Within GGA-PBE, cubic CaVO3 (external pressure of 2.5 GPa) is found to have a cell volume per atom of 10.9 Å3/atom.

ordered Sn0.5Si0.5O2 (#3) was studied in vdW-DF-cx, where its harmonic mean of the directional hole effective masses equals 2.817 m_e.

FeNiAsBr (P3m1) was studied in LDA (remark: doubtful: it includes the strain energy of another functional's geometry), where its formation energy equals -0.05 eV/atom.

TaNiAl2 (#139) was studied in PET-OMat-S (machine-learned potential), where its cell volume per atom equals 14.9 Å3/atom.

Within GGA-PBEsol, cubic cesium hexafluoroaluminate (#225) (uniaxial strain ε = +0.5% along [110]) is found to have a cell volume per atom of 19.6 Å3/atom. Measurements on unstrained Cs3AlF6 (Fm-3m) find a volume of 20.26 Å³/atom (diffraction).

B2 NiMn was studied in GGA-PBEsol, where its incompressibility equals 175 GPa.

Within r²SCAN, NaAg4Sb2 (#166) is found to have a cell volume per atom of 22.9 Å3/atom.

Cu2ScAlO4 (#164) was studied in r²SCAN, where its calculated E_g (direct) equals 2.455 eV.

Within GGA-PBEsol, Ga2Al2PSb3 (#6) (+1.5% (001) biaxial strain) is found to have a lowest zone-center optical phonon frequency (negative if imaginary) of 42.94 cm-1.

Within PBE+D3, Sb2Se2Te (#166) (remark: doubtful: the gap is so narrow that the bands may be crossed or inverted) is found to have a calculated E_g (direct) of 0.132 eV.

Within MACE-MPA-0 (machine-learned potential), RuAl2 (#139) (remark: without LO-TO splitting) is found to have a highest optical phonon frequency at Γ of 419 cm-1.

Within CHGNet 0.3.0 (machine-learned potential), CaCoNiP2 (I-4m2) (+3.6% uniaxial strain along [001], other dimensions held) is found to have a strain energy E_s of 5.298 meV atom⁻¹ and a uniaxial normal stress (compression negative) of 2.635 GPa.

CoAuAl3 (#156) (uniaxial strain ε = -2% along [0001]) was studied in MACE-MPA-0 (machine-learned potential), where its cell volume per atom equals 15.3 Å3/atom.

A 2D slab of ReSSe was studied in GGA-PBE, where its average nearest-neighbor distance ⟨d_NN⟩ equals 2.440 angstrom, its thickness between the outermost atoms equals 3.396 angstrom, its unit-cell parameter a equals 3.105 angstrom, its b lattice parameter equals 5.869 angstrom and its ⟨d_NN⟩ (Re site, 6-fold coordination) equals 2.484 angstrom.

TaSbO5 (#63) was studied in PET-MAD-S 1.6 (machine-learned potential) (remark: without LO-TO splitting), where its highest optical phonon frequency at Γ equals 987 cm-1.

PdAu2Ag2Sb (P-4m2) (+3% shear strain between [110] and [001]) was studied in LDA, where its average nearest-neighbor distance ⟨d_NN⟩ equals 2.686 angstrom, its minimum distance from Pd to its nearest neighbors equals 2.664 angstrom and its distance from Pd to its farthest first-shell neighbor equals 2.966 angstrom.

Within PET-OMat-S (machine-learned potential), Ge2Sb2Se2Te3 (#8) (remark: without LO-TO splitting) is found to have a highest optical phonon frequency at Γ of 166 cm-1.

Within GW (G0W0@PBE), cubic perovskite barium zirconate is found to have a calculated E_g (direct) of 4.758 eV. As measured, BaZrO3 (Pm-3m) has a smallest direct gap of 4.86 eV (cubic perovskite, UV-visible transmittance).

Within GGA-PBEsol, rutile titanium dioxide (uniaxial strain ε = +1% along [100]) (remark: without LO-TO splitting) is found to have a highest optical phonon frequency at Γ of 790 cm-1. Experimentally, unstrained TiO2 (P42/mnm) has a highest zone-centre phonon of 828 cm⁻¹ (300 K, polarised Raman).

Within GGA-PBEsol, TaNb3P4 (C2) (-0.5% uniaxial strain along [100]) is found to have a distance from Ta to its farthest first-shell neighbor of 2.524 angstrom and an average lateral strain of 0.142 %.

Within GGA-PBE, FeCo7 (#123) (sheared by +2.25% between the [110] and [001] axes) is found to have an average nearest-neighbor distance ⟨d_NN⟩ of 2.454 angstrom, a minimum distance from Co to its nearest neighbors of 2.441 angstrom and a distance from Co to its farthest first-shell neighbor of 2.596 angstrom.

Within MACE-MPA-0 (machine-learned potential), Sc2GaAlO6 (#8) (uniaxial strain ε = -1% along [100]) is found to have a cell volume per atom of 11.0 Å3/atom.

LaSc3N4 (Cmmm) (Imma order with 42% unlike pairs) was studied in PET-OMAD-S (machine-learned potential), where its formation energy equals -1.66 eV/atom.

Within RPBE, B2 MnPd (#221) (remark: not the ground state) is found to have a total magnetic moment per atom of 2.23 μ_B/atom.